Calculated properties

compound; space group; case; experiment; method; remark; result
beta-Li3PO4; Pmn21; -; -; DFT-r2SCAN; -; "Wulff shape elongation 1.54; flatness of the Wulff polyhedron 1.16; largest {hkl} Wulff area fraction 53 %; area-averaged γ of the equilibrium crystal shape (ECS) 0.67 J m⁻²; E_form (5 nm NP) -2.531 eV atom⁻¹; sphericity of the equilibrium crystal shape 0.85"
RuSi31; I-43m; (211) surface; -; DFT-r2SCAN; may be polar; surface energy σ 1.5 J m⁻²
PdCa15S16; No. 139; spin polarization neglected; -; DFT-r2SCAN; -; ΔEf -2.3 eV atom⁻¹
L21 InAu2Sc; -; -; -; DFT-r2SCAN; -; computed band-gap energy 0.0 eV
inverse perovskite Ba3PbO; Pm-3m; -; -; r2SCAN+rVV10; -; ΔEf -1.6 eV atom⁻¹
(110) RhLaGe2 surface; No. 63; -; -; r2SCAN+rVV10; -; surface energy σ 1.4 J m⁻²
D022 Al3Ti; No. 139; -; density = 3.4 g/cm³; r2SCAN+rVV10; -; "mass density 3.43 g cm⁻³; decomposition energy ΔEd (compound minus competing phases) 10 meV/atom; cohesive energy (E_coh) 4.47 eV atom⁻¹; electronic density of states at the Fermi level N(EF) 0.39 per eV per atom"
FeSi31; I-43m; (111) surface, no spin; -; DFT-r2SCAN; may be polar; surface energy σ 1.6 J m⁻²
(112) CdIr2Zr2 surface; No. 71; -; -; DFT-r2SCAN; -; work function φ 4.0 eV
Os3MgB4; No. 63; -; -; r2SCAN+rVV10; -; total magnetic moment per atom 0.0 μB per atom
beta-V2O5; No. 11; -; V2O5 (orthorhombic Pmmn): optical gap = 2.11 eV (powder, 300 K, UV-vis diffuse reflectance); r2SCAN+rVV10; -; computed band-gap energy 1.8 eV
LaMg2Ge2; P4/mmm; -; -; DFT-r2SCAN; -; computed band-gap energy 0.0 eV